Computed values

DFT (r2SCAN) predicts that Mg3AlN3 [P4/mmm, no. 123] (remark: without LO-TO splitting) has a highest Γ-point phonon frequency of 983 cm-1. DFT (PBEsol) predicts that ZnScS2 [R-3m] (remark: without LO-TO splitting) has a highest Γ-point phonon frequency of 311 cm-1. DFT (LDA) predicts that cinnabar (HgS) (+0.75% shear strain between [0001] and [1-100]) (remark: without LO-TO splitting) has a highest Γ-point phonon frequency of 307 cm-1. Experimentally, unstrained HgS (P3121) has a highest zone-centre phonon of 342 cm⁻¹ (Raman and infrared spectroscopy). rVV10 predicts that ordered HfS0.5Se1.5 [P-1, no. 2] (remark: without LO-TO splitting) has a highest Γ-point phonon frequency of 286 cm-1. DFT (r2SCAN) predicts that Pb2HfZrO6 [R3, no. 146] (remark: without LO-TO splitting) has a highest Γ-point phonon frequency of 663 cm-1. DFT (PBEsol) gives TaW5 [Cmmm, no. 65] (at 6 GPa) (remark: without LO-TO splitting) a highest Γ-point phonon frequency of 228 cm-1. DFT (r2SCAN) gives Mg2CdZnTe4 [P-42m] (remark: without LO-TO splitting) a highest Γ-point phonon frequency of 263 cm-1. DFT (PBEsol) predicts that Nb2TaMo [Pmmm] (on the lattice of Nb2WMo) (remark: without LO-TO splitting) has a highest Γ-point phonon frequency of 254 cm-1. DFT (r2SCAN) predicts that InAlO3 [R3c, no. 161] (remark: without LO-TO splitting) has a highest Γ-point phonon frequency of 698 cm-1. MACE-MPA-0 (machine-learned potential) predicts that ordered Ge0.875Si0.125 [Cm, no. 8] (+4.5% shear strain between [100] and [010]) (remark: without LO-TO splitting) has a highest Γ-point phonon frequency of 345 cm-1. DFT (PBEsol) predicts that Li4AgI5 [R3m, no. 160] (remark: without LO-TO splitting) has a highest Γ-point phonon frequency of 321 cm-1. DFT (r2SCAN) predicts that rock-salt SrO (+1.2% biaxial strain in the (110) plane) (remark: without LO-TO splitting) has a highest Γ-point phonon frequency of 215 cm-1. In the lab, unstrained SrO (Fm-3m) shows a highest zone-centre phonon of 224.2 cm⁻¹ (TO mode). DFT (PBEsol) gives WAl2 [Cmcm, no. 63] (at 6 GPa) (remark: without LO-TO splitting) a highest Γ-point phonon frequency of 441 cm-1. DFT (r2SCAN) predicts that hexagonal diamond Si [P63/mmc] (-0.5% uniaxial strain along [0001]) (remark: without LO-TO splitting) has a highest Γ-point phonon frequency of 518 cm-1. As measured, unstrained Si (4-layer polytype, P63/mmc) has a highest zone-centre phonon of 516 cm⁻¹ (powder, Raman at room temperature). vdW-DF3-opt2 gives VMo2Mn [F-43m, no. 216] (remark: without LO-TO splitting) a highest Γ-point phonon frequency of 254 cm-1. DFT (r2SCAN) predicts that Cu2GeSSe2 [Cmc21] (remark: without LO-TO splitting) has a highest Γ-point phonon frequency of 320 cm-1.